Calculated properties

Na6SeO6 (R-3, no. 148) / HSE06 / computed bandgap energy 3.0 eV
CsNa2SbCl6 (R3, no. 146) / r²SCAN+rVV10 / computed bandgap energy 3.9 eV
GaSn4Sb5 (R3m, no. 160) / r²SCAN+rVV10 / computed bandgap energy 0.2 eV
Mg5Au6 (Immm, no. 71) / r2SCAN / computed bandgap energy 0.0 eV
RaSrMn2O6 (P63/mmc) / HSE06 / computed bandgap energy 3.5 eV
Ba2Sn3O8 (C2/m, no. 12) / HSE06 / computed bandgap energy 3.9 eV
Be3(PO4)2·2H2O (C2/c, no. 15) / r2SCAN / computed bandgap energy 6.7 eV
C4H8N6 (P2_1/c, no. 14) / HSE06 / computed bandgap energy 4.3 eV
BaCu2AlS4 (I222) / r2SCAN / computed bandgap energy 0.0 eV
ZrNb2Ru3 (Cmmm) / r2SCAN / computed bandgap energy 0.0 eV
InICl2 (C2/m, no. 12) / HSE06 / computed bandgap energy 3.4 eV
ordered K0.5Na0.5MgCl3 (C2/c, no. 15) / HSE06 / computed bandgap energy 6.1 eV
GdCrIrO6 (P-31c, no. 163) / HSE06 / computed bandgap energy 0.9 eV
Ra2CdOsO6 (Fm-3m, no. 225) / HSE06 / computed bandgap energy 1.1 eV
BaAu(SeO3)2 (C2/c) / r2SCAN / computed bandgap energy 1.0 eV
Pm6ReO12 (R-3) / HSE06 (remark: 4f levels left out) / computed bandgap energy 1.6 eV
Ca2NiCuN (P4/mmm, no. 123) / r2SCAN / computed bandgap energy 0.0 eV
MoSe2 (P-6m2, no. 187) / HSE06 / computed bandgap energy 1.8 eV [observed: MoSe2 (P-6m2): optical gap = 1.64 eV (film, 1 layer, 12 K, micro-photoluminescence)]
C6H10O3 (P32) / HSE06 / computed bandgap energy 6.3 eV
La2Ge5 (Cmmm, no. 65) / r2SCAN / computed bandgap energy 0.0 eV
Zn2Ga2O5 (R3m, no. 160) / GW (G0W0@r²SCAN) / computed bandgap energy 3.5 eV
Cs2Be3Se4 (Ibam) / r2SCAN / computed bandgap energy 3.1 eV
B8O (C2/m, no. 12) / HSE06 / computed bandgap energy 3.3 eV
VRhIr2 (Amm2, no. 38) / r2SCAN / computed bandgap energy 0.0 eV